Task: estimate the DFT-r2SCAN result for Ag3BiSe4 [C2/m].
Answer: volume per atom 23.3 A^3/atom

Task: estimate the BEEF-vdW result for orthorhombic La$_4$Pd$_3$Sn [Pmm2, #25].
Answer: volume per atom 28.2 A^3/atom

Q: What does DFT-r2SCAN give for rhombohedral MnGa [R$\bar{3}$m, #166]?
A: The volume per atom is 14.6 A^3/atom.

Task: estimate the DFT-r2SCAN result for monoclinic Mg$_2$GaPN$_4$ [Pc, #7].
Answer: volume per atom 11.0 A^3/atom

Q: What does r²SCAN+D4 give for monoclinic Pt$_2$S$_3$ [C2/m, #12]?
A: The volume per atom is 18.8 A^3/atom.

Task: estimate the DFT-r2SCAN result for hexagonal Hf$_5$Ge$_3$ [P6$_3$/mcm, #193].
Answer: volume per atom 19.0 A^3/atom

Q: What does DFT-r2SCAN give for UNi [I213]?
A: The volume per atom is 16.0 A^3/atom.

Task: estimate the DFT-r2SCAN result for triclinic Zr$_4$Nb$_3$N$_8$ [P$\bar{1}$, #2] (non-spin-polarized).
Answer: volume per atom 11.9 A^3/atom

Task: estimate the DFT-HSE06 result for triclinic Be$_8$Si$_7$CAs$_4$P$_{12}$ [P1, #1].
Answer: volume per atom 16.5 A^3/atom

Task: estimate the r²SCAN+rVV10 result for Ta2MoS6 [Cm].
Answer: volume per atom 19.0 A^3/atom

Task: estimate the DFT-r2SCAN result for Co3Ga6Al18F [P-6] (no spin).
Answer: volume per atom 15.7 A^3/atom

Q: What does DFT-r2SCAN give for cubic Zr$_4$Pt$_2$N [Fd$\bar{3}$m, #227]?
A: The volume per atom is 17.5 A^3/atom.

Task: estimate the r²SCAN+rVV10 result for KYbSe2 [R-3m].
Answer: volume per atom 28.1 A^3/atom
In the lab, it shows a volume of 27.68 Å³/atom (293 K, diffraction).

Q: What does DFT-r2SCAN give for tetragonal LuGa$_7$(BF$_4$)$_8$ [I$\bar{4}$2m, #121]?
A: The volume per atom is 17.5 A^3/atom.

Q: What does DFT-r2SCAN give for monoclinic RbAgHfTe$_3$ [P2$_1$/m, #11]?
A: The volume per atom is 33.0 A^3/atom.
In the lab, it shows a volume of 31.51 Å³/atom (diffraction).

Task: estimate the DFT-HSE06 result for BaCdAl4O8 [Imm2].
Answer: volume per atom 12.9 A^3/atom